Crystal & Symmetry & Case & Theory & Remark & Workfunction [eV] & experiment \\
\hline
Mg1 Ni1 (110) & Pm$\bar{3}$m, no. 221 & 6.4 Å film & r2SCAN+rVV10 & - & 4.22 & - \\
1T-TiSe$_{2}$ & - & atomically thin sheet, 1 layer & LDA & - & 5.43 & - \\
C3 Ge1 Si3 Sn1 (11$\bar{2}$0) & P3m1, no. 156 & 6.7 Å film & PBEsol & - & 4.55 & - \\
Ge3 Pd2 Pt4 (010) & Amm2, no. 38 & 5.8 Å film & PBE & - & 5.03 & - \\
WGeSi & C2/m & (001) surface, 12.2 Å film & PBE & - & 4.81 & - \\
L12 ScIn$_{3}$ (111) & - & 10.3 Å film & PBE & - & 4.10 & - \\
Al4 Cu1 Rh1 (100) & I422, no. 97 & 12.1 Å film & LDA & - & 4.45 & - \\
TaVN2 & P-6m2 & (11-20) surface, 8.6 Å film & PBE & - & 4.25 & - \\
S1 Zr1 & - & (10$\bar{1}$0) slab, about 12 Å thick & HSE06 & doubtful: this k-mesh is coarse for a metal & 3.53 & - \\
TaN & P-62m & (10-10) surface, 15.1 Å film & AM05 & - & 3.38 & TaN (phase not stated): work function = 4.3 eV (film, approximate, gate metal) \\
fcc Cu (111) & - & 4.1 Å film & LDA & - & 5.11 & work function = 4.94 eV (fcc, (111) face, photoemission spectral width with He I) \\
Hf1 N2 Zr1 (110) & P4/mmm, no. 123 & 6.8 Å film & PBEsol & - & 2.26 & - \\
Al1 As3 B1 In1 (100) & Imm2, no. 44 & 9.6 Å film & revPBE+D3(BJ) & - & 4.54 & - \\
Al1 Si2 Y2 (100) & Immm, no. 71 & 6.1 Å film & PW91 & - & 3.65 & - \\
HfNbSe4 & - & Br substituting for Se (next to 1 Hf and 2 Nb) in a sheet, 12.5% Br & r²SCAN & doubtful: the cells may differ in a second way, such as a distortion that only some of them made, so their differences needn't come from the stated change & 5.27 & - \\
Cu5 Zn2 (001) & C2/m, no. 12 & 11.6 Å film & LDA & - & 4.78 & - \\